MoVTaO₈ (space group Cm, no. 8), -2.25% biaxial strain in the (010) plane by DFT-PBEsol -> a 19.49 Å, lattice constant b 3.787 Å, cell parameter along the c axis 3.819 Å, crystallographic density Dx 5.372 g/cm3, mean nearest-neighbour (NN) spacing 1.790 Å, minimum first-shell distance around Ta 1.863 Å
Sn₆CuAu₅ (space group P3̄m1, no. 164) by DFT (LDA) -> a 4.266 Å, cell parameter along the c axis 16.19 Å, crystallographic density Dx 11.46 g/cm3, mean nearest-neighbour (NN) spacing 2.725 Å
alpha-Ta₂C (space group P3̄m1, no. 164), at 15 GPa by DFT-PBE -> a 3.069 Å, cell parameter along the c axis 4.880 Å, crystallographic density Dx 15.59 g/cm3, mean nearest-neighbour (NN) spacing 2.167 Å, minimum first-shell distance around Ta 2.167 Å, distance from tantalum to the furthest atom in its first coordination sphere 2.167 Å; vs measured: Ta2C (P-3m1) at ambient pressure: density 15.1 g/cm³ (298 K); Ta2C (α, hexagonal, P-3m1) at ambient pressure: a = 3.091 Å
Cs2AgBiBr6 (space group Fm-3m), -2.25% uniaxial strain along [111] by DFT-PBEsol -> a 11.17 Å, crystallographic density Dx 5.065 g/cm3, mean nearest-neighbour (NN) spacing 2.987 Å, minimum first-shell distance around Bi 2.838 Å, distance from bismuth to the furthest atom in its first coordination sphere 2.838 Å, mean strain normal to the load axis 0.864 %; vs measured: unstrained Cs2AgBiBr6 (cubic double perovskite, Fm-3m): a = 11.27 Å (single crystal, single-crystal X-ray diffraction)
Al₄TeSe₂S (space group P3m1, no. 156) by PBE+D3(BJ) -> a 3.771 Å, cell parameter along the c axis 16.30 Å, crystallographic density Dx 3.519 g/cm3, mean nearest-neighbour (NN) spacing 2.472 Å, minimum first-shell distance around Te 2.604 Å, distance from tellurium to the furthest atom in its first coordination sphere 2.604 Å
CoCa₂AsO₆ (space group C2/m, no. 12) by PBE+U -> a 9.117 Å, lattice constant b 5.419 Å, cell parameter along the c axis 5.476 Å, ∠(a, c) of the conventional cell 125.6 °
Cd₆TeS₃Se₂ (space group Cm, no. 8), +1% biaxial strain in the (001) plane by DFT (r2SCAN) -> a 16.03 Å, lattice constant b 4.349 Å, cell parameter along the c axis 10.09 Å, crystallographic density Dx 5.176 g/cm3, mean nearest-neighbour (NN) spacing 2.606 Å, minimum first-shell distance around S 2.556 Å
RuNbO₄ (space group Cmmm, no. 65), +1% biaxial strain in the (010) plane by DFT (r2SCAN) -> a 6.573 Å, lattice constant b 6.575 Å, cell parameter along the c axis 3.157 Å, crystallographic density Dx 6.278 g/cm3, mean nearest-neighbour (NN) spacing 2.013 Å, minimum first-shell distance around O 2.003 Å
ordered WS₁.₅Se₀.₅, isolated sheet, -1.5% uniaxial strain along a shortest lattice vector by DFT (LDA) -> a 3.105 Å, lattice constant b 5.469 Å, mean nearest-neighbour (NN) spacing 2.396 Å, thickness t measured between outermost atomic centres 3.284 Å, minimum first-shell distance around S 2.374 Å, distance from sulfur to the furthest atom in its first coordination sphere 2.389 Å
Cd₃PSb (space group Pmm2, no. 25) by DFT-PBEsol -> a 4.293 Å, lattice constant b 4.547 Å, cell parameter along the c axis 6.711 Å, crystallographic density Dx 6.211 g/cm3, mean nearest-neighbour (NN) spacing 2.709 Å, minimum first-shell distance around Cd 2.644 Å
TiTaNb5Ru7 (space group Amm2), +2% uniaxial strain along [100] by DFT-PBE -> a 3.141 Å, lattice constant b 4.427 Å, cell parameter along the c axis 32.11 Å, crystallographic density Dx 10.42 g/cm3, mean nearest-neighbour (NN) spacing 2.668 Å, minimum first-shell distance around Ru 2.576 Å
Ru₃LaSi₂ (space group P6/mmm, no. 191) by DFT-PBE -> a 5.689 Å, cell parameter along the c axis 3.610 Å, crystallographic density Dx 8.177 g/cm3, mean nearest-neighbour (NN) spacing 2.581 Å, minimum first-shell distance around Si 2.440 Å, distance from silicon to the furthest atom in its first coordination sphere 2.440 Å; vs measured: a = 5.676, c = 3.558 Å (powder XRD at room temperature)
PrCd₃ (space group R3̄m, no. 166), +2% biaxial strain in the (0001) plane by DFT-PBE -> a 5.313 Å, cell parameter along the c axis 12.66 Å, crystallographic density Dx 7.697 g/cm3, mean nearest-neighbour (NN) spacing 3.145 Å, minimum first-shell distance around Cd 3.126 Å, distance from cadmium to the furthest atom in its first coordination sphere 3.257 Å
GaInCu₂O₄ (space group P3̄m1, no. 164), at 12 GPa by DFT-PBEsol -> a 3.028 Å, cell parameter along the c axis 11.48 Å, crystallographic density Dx 6.840 g/cm3, mean nearest-neighbour (NN) spacing 1.865 Å, minimum first-shell distance around Ga 1.994 Å, distance from gallium to the furthest atom in its first coordination sphere 1.994 Å
AlInMgO₄ (space group R3m, no. 160) by DFT-PBEsol -> a 3.281 Å, cell parameter along the c axis 25.16 Å, crystallographic density Dx 4.887 g/cm3, mean nearest-neighbour (NN) spacing 1.944 Å, minimum first-shell distance around O 1.861 Å, distance from oxygen to the furthest atom in its first coordination sphere 2.174 Å
fcc Fe (space group Fm-3m) by DFT-PBE -> a 3.498 Å, crystallographic density Dx 8.669 g/cm3, mean nearest-neighbour (NN) spacing 2.473 Å; vs measured: a = 3.65 Å (γ, fcc, high-temperature phase), density 7.65 g/cm³ (γ, fcc, high-temperature phase)